At the revTPSS level, cubic Sr3AsSb (space group No. 221) (pressurized to 2 GPa) shows a calculated bandgap of 0.45 eV.
According to r2SCAN, rhombohedral Mg2Ge2N3Cl3 (space group No. 146) has a calculated bandgap of 2.22 eV.
According to LDA, ZrTiCu2 (space group Cm) (+1% uniaxial strain along [001]) has a calculated bandgap of 0.00 eV.
At the HSE06 level, tetragonal Pb3ZrTi2O9 (space group No. 99) shows a calculated bandgap of 3.09 eV.
According to PBE, monoclinic InGaO3 (space group No. 8) has a calculated bandgap of 1.22 eV. Experiment gives InGaO3 (β-Ga2O3 type, C2/m) a band gap of 3.3 eV (approximate).
According to HSE06@PBE, Ta2O5 (space group Pmmn) has a calculated bandgap of 4.00 eV. In experiments on Ta2O5 (phase not stated), the band gap is 4.0 eV (approximate).
At the HSE06@PBE level, cubic Na2O (space group No. 225) shows a calculated bandgap of 3.51 eV.
According to LDA, YAlBN3 (space group P3m1) has a calculated bandgap of 1.75 eV.
According to HSE06@PBE, monoclinic InGaSeTe (space group No. 8) has a calculated bandgap of 0.66 eV.
According to HSE06, orthorhombic ordered Zr0.5Ti0.5O2 (space group No. 51) (-1.5% (001) biaxial strain) has a calculated bandgap of 3.71 eV. Measurements on unstrained Zr0.5Ti0.5O2 (alloy, Pbcn) find a band gap of 3.65 eV (diffuse reflectance at room temperature).
According to PBE0, monoclinic TiCl4 (space group No. 13) has a calculated bandgap of 4.45 eV.
At the r²SCAN+D3(BJ)-ATM level, RbTaO3 (space group R3m) shows a calculated bandgap of 2.87 eV.
According to PBEsol+D4+SOC, anti-K2NiF4-type Ca4P2O has a calculated bandgap of 1.12 eV.
At the PBE level, hexagonal Bi2GaInO6 (space group No. 187) shows a calculated bandgap of 1.29 eV.
According to PBE, PbSrTi2O6 (space group Pmm2) (on the lattice of BaSrTi2O6) has a calculated bandgap of 2.11 eV. Measurements on Pb0.5Sr0.5TiO3 (alloy) find an optical gap of 3.55 eV (film).
According to PBE, tetragonal HfCoGa5 (space group No. 123) (+1% (001) biaxial strain) has a calculated bandgap of 0.00 eV.
At the r²SCAN0 level, Sc2LuAlO6 (space group P-6m2) (at 1.5 GPa) shows a calculated bandgap of 6.38 eV.
According to LDA+SOC, rhombohedral TaSiGe2 (space group No. 160) has a calculated bandgap of 0.00 eV.
According to PBEsol, cubic GeFe2O4 (space group No. 227) (+2.4% (110) biaxial strain) has a calculated bandgap of 0.00 eV. Measurements on unstrained GeFe2O4 (spinel, Fd-3m) find an optical gap of 2.3 eV (single crystal, approximate, optical absorption edge).
According to PBE0@PBE, TaNbO5 (space group P2/m) has a calculated bandgap of 4.59 eV.
At the PBE level, orthorhombic ScPb2NbO6 (space group No. 25) (-2% (010) biaxial strain) shows a calculated bandgap of 2.21 eV. In experiments on unstrained ScPb2NbO6 (alloy, Pm-3m), the band gap is 3.2 eV (optical absorption edge).
According to HSE06@PBE, a sheet of Bi2BrICl4 (biaxial strain ε_∥ = +1.5%) has a calculated bandgap of 3.83 eV.
At the HSEsol level, BaSnO3 (space group P63/mmc) shows a calculated bandgap of 3.52 eV. Experiment gives BaSnO3 (perovskite, Pm-3m) a band gap of 3.1 eV.
At the PBE level, monoclinic CoRuNi2Ge4 (space group No. 6) (uniaxial strain ∥ [010]: -2.4%) shows a calculated bandgap of 0.00 eV.
At the mBJ level, rhombohedral ordered Ga0.5Al1.5O3 (space group No. 146) (+2.4% (0001) biaxial strain) shows a calculated bandgap of 5.83 eV. Experimentally, Ga0.5Al1.5O3 (alloy, R-3c) has a band gap of 7.88 eV (film, XPS energy-loss onset).
According to GW (G0W0@PBE), orthorhombic ordered Mg0.5Zn0.5F2 (space group No. 65) (under +3% shear between [010] and [001]) has a calculated bandgap of 8.77 eV.
According to HSE06, monoclinic Sc2Al3B3N8 (space group No. 6) (pressurized to 2 GPa) has a calculated bandgap of 3.49 eV.
According to BLYP+D3, wurtzite GaP (space group No. 186) (uniaxial ε_[0001] = -2.4%, ε_⊥ = 0) has a calculated bandgap of 1.11 eV. Experiment gives GaP (wurtzite, P63mc) a band gap of 2.13 eV (nanostructure, 4 K).
According to WC, Ta2Nb3N5 (space group R-3m) has a calculated bandgap of 0.00 eV.
According to r2SCAN, orthorhombic Ti4VCN4 (space group No. 71) has a calculated bandgap of 0.00 eV.
According to HSE06@PBE, MgCd2ZnSe4 (space group I-4) (-1.2% biaxial strain in the (001) plane) has a calculated bandgap of 1.96 eV.
According to LDA, orthorhombic In3Sn (space group No. 65) has a calculated bandgap of 0.00 eV. Experiment gives In3Sn (I4/mmm) a band gap of 0 eV (a metal, no gap).